Computed values

PBEsol run on monoclinic Zn5Cd5S2Te8 (space group Cm) finished: formation energy from the elements = -0.40 eV atom⁻¹
r²SCAN run on hexagonal MoSSe (space group P6_3mc) (remark: doubtful: it includes the strain energy of another functional's geometry) finished: formation energy from the elements = -0.85 eV atom⁻¹
HSE06 run on monoclinic Sn5Ge7 (space group C2), (010) in-plane biaxial strain of -1.5% finished: computed electronic band gap = 0.30 eV
WC run on PdAu (space group Pm-3m), on the lattice of PdCu finished: density of states within about 0.2 eV of the Fermi energy = 0.514 states/eV per atom
PBEsol run on monoclinic Ge2BiSb3Te8 (space group Cm), -3% [010] uniaxial strain finished: average volume per atom = 29.0 Å³ per atom
PET-MAD-S 1.6 (machine-learned potential) run on cubic copper nitride, uniaxially strained by -3.6% along [001], zero transverse strain finished: strain energy Es = 17.33 meV per atom, uniaxial stress (+ tensile, − compressive) = -12.20 GPa
MACE-MPA-0 (machine-learned potential) run on tetragonal In6LaLi (space group P4/mmm) finished: lowest optical phonon frequency at Γ (imaginary shown as negative) = 48.71 cm-1
PW91 run on monoclinic NbTaB2 (space group Cc) (remark: doubtful: it includes the strain energy of another functional's geometry) finished: formation energy from the elements = -0.78 eV atom⁻¹
RPBE run on MgCo6Ge3Si3 (space group P-6m2), at 3 GPa finished: density of states within about 0.4 eV of the Fermi energy = 0.520 states/eV per atom
r²SCAN run on cubic cobalt aluminide (CoAl) (space group Pm-3m), in the unit cell of IrAl finished: density of states within about 0.2 eV of the Fermi energy = 0.575 states/eV per atom, ⟨vF⟩ = 4.545 10⁵ m/s, largest on-site spin moment = 0.630 Bohr magnetons
PET-OMat-S (machine-learned potential) run on CaH2O2, sheet (remark: without LO-TO splitting) finished: highest optical phonon frequency at Γ = 3801 cm-1
r²SCAN run on ZrTiN2 (space group C2/m) finished: lattice parameter a = 10.38 angstrom, cell length b = 3.133 angstrom, unit cell dimension c = 5.444 angstrom, volumetric mass density = 6.362 g/cm3, ⟨dNN⟩ = 2.161 angstrom, cell angle beta (conventional cell) = 99.98 °
PBE run on orthorhombic Al3MnHoSi (space group Pmma) finished: formation energy from the elements = -0.42 eV atom⁻¹
PET-MAD-S 1.6+D3(BJ) (machine-learned potential) run on Ruddlesden-Popper strontium orthotitanate (space group I4/mmm), (100) in-plane biaxial strain of +1.5%, no out-of-plane cell relaxation finished: lowest optical phonon frequency at Γ (imaginary shown as negative) = 84.13 cm-1
PBEsol run on MgGe2ZnO4 (space group P3m1) finished: computed electronic band gap = 0.56 eV
HSE06@PBE run on wurtzite boron nitride, (11-20) in-plane biaxial strain of +1.6% finished: computed minimum direct band gap = 9.719 eV; vs lab value: BN (hexagonal (h-BN), P63/mmc): smallest direct gap = 6.45 eV (film, doped, 300 K, photocurrent excitation spectroscopy)